Calculated properties

WSe2 (P-6m2), +3% biaxial strain in the (0001) plane by PET-OMat-S+D3(BJ) (machine-learned potential) => strain energy per atom 23.49 meV per atom, mean in-plane stress σ<sub>∥</sub> (positive = tensile) 5.887 GPa
Ta3MoCo2Cu2 (P4mm) by GGA-PBEsol (remark: without LO-TO splitting) => highest-frequency Γ mode without LO–TO splitting 228 cm⁻¹
Fe5 Ni2 Pd1 Pt2 (P4/mmm, No. 123), -2.4% (100) biaxial strain by PBEsol+DMFT => maximum PM-phase persistent d-shell moment 2.456 μ_B, maximum equal-time d-shell moment 2.713 μ_B
Co3 Mo1 Ru3 Ta1 (P-4m2, No. 115) by r²SCAN => E<sub>form</sub> 0.0 eV/atom
Fe1 Ni2 Ta1 (Amm2, No. 38) by PET-OMat-S (machine-learned potential) => minimum optical phonon frequency ω<sub>min</sub> at the Γ point (imaginary modes negative) 77.09 cm⁻¹
HfTi3CrC5 (R3m) by PET-OMat-S (machine-learned potential) => C<sub>44</sub> 166.5 GPa, ν<sub>VRH</sub> 0.238, longitudinal wave velocity of the polycrystalline aggregate 8.082 km/s, S-wave velocity of the polycrystalline material 4.740 km/s, θ<sub>D</sub> from elastic constants 718.5 K
Al3 Cu3 Ni2 Pd4 (P3m1, No. 156) by r²SCAN => calculated bandgap energy 0.0 eV
alpha-Zn3P2 (P42/nmc), -3% biaxial strain in the (001) plane by PBEsol+D3(BJ) => calculated bandgap energy 0.2 eV [measured: unstrained Zn3P2 (P42/nmc): band gap 1.5 eV (300 K, direct)]
Hf2 S2 Se4 Ta1 (Cm, No. 8) by r²SCAN+D3(BJ) => ⟨d<sub>NN</sub>⟩ (Hf site, 6-fold coordination) 2.617 Å
La1 Mo1 N2 (R-3m, No. 166) by r²SCAN => N(E) within ~0.2 eV of E<sub>F</sub> 0.555 states/eV per atom, mean carrier speed at the Fermi energy 3.326 10⁵ m/s
Lu2 N2 P1 (I4/mmm, No. 139) by r²SCAN (remark: doubtful: the cell is unstable against strain in DFT) => C<sub>11</sub> 152.8 GPa, C<sub>12</sub> 57.18 GPa, C<sub>13</sub> 23.36 GPa, C<sub>33</sub> 195.2 GPa, C<sub>44</sub> 22.98 GPa
Fe1 Ga1 Ir2 (Fm-3m, No. 225), pressurized to 6 GPa by GGA-PBEsol => average volume per atom 13 Å^3/atom
B4 Co1 Cr4 Ni1 (Pmmm, No. 47) by OFR2 => calculated bandgap energy 0.0 eV
Cd1 Hg1 Te6 Zn4 (P3m1, No. 156) by GGA-PBEsol => electron effective mass 0.05 m_0
TiS (P-6m2), at 8 GPa by LAK => average volume per atom 15 Å^3/atom [measured: TiS (R-3m) at ambient pressure: volume 14.86 Å³/atom (diffraction)]
TaSi<sub>2</sub> (tantalum disilicide) (Pnma, No. 62) by MS0 => reflectivity R(λ = 589 nm) 37.73 %, real refractive index (589 nm) 3.593, imaginary refractive index (589 nm) 1.410, real refractive index (193 nm) 2.100, imaginary refractive index (193 nm) 3.544 [measured: TaSi2 (P6222): refractive index 3.607]
Hf4 N3 (C2/m, No. 12), -3% (001) biaxial strain by HSE => N(E) within ~0.2 eV of E<sub>F</sub> 0.292 states/eV per atom, strain energy per atom 34.20 meV per atom, mean in-plane stress σ<sub>∥</sub> (positive = tensile) -14.41 GPa
Co1 Ga3 Ge2 Sc3 (P-62m, No. 189) by SG4 => average volume per atom 16 Å^3/atom
Se2 Te1 Zn3 (I-4m2, No. 119) by LAK => strong-absorption onset (α = 10 μm⁻¹) 3.124 eV, reflectivity R(λ = 589 nm) 22.81 %, real refractive index (589 nm) 2.816, imaginary refractive index (589 nm) 0.177, real refractive index (193 nm) 1.772, imaginary refractive index (193 nm) 2.125
O4 U1 Y1 (P4/mmm, No. 123), +2.4% (001) biaxial strain by HSE (remark: doubtful) => N(E) within ~0.2 eV of E<sub>F</sub> 0.122 states/eV per atom, degree of spin polarisation around E<sub>F</sub> 100 %
Cu3 Na1 S2 (R-3m, No. 166) by r²SCAN => average volume per atom 16 Å^3/atom
Cd3 Hg2 S4 Te1 (Imm2, No. 44) by Stillinger-Weber (force field) => average volume per atom 27 Å^3/atom
CuCrO<sub>4</sub> (copper(II) chromate) (Cmcm, No. 63), under uniaxial strain of -0.8% in the [100] direction by r²SCAN => degree of spin polarisation around E<sub>F</sub> -95.08 %, maximum atom-resolved spin moment 0.652 μ_B, strain energy per atom 0.400 meV per atom, stress along the uniaxial loading direction (positive for tension) -1.230 GPa
Fe2 Ni1 Pt1 Sn4 Ta4 (I-4, No. 82) by GGA-PBEsol => minimum optical phonon frequency ω<sub>min</sub> at the Γ point (imaginary modes negative) 90.84 cm⁻¹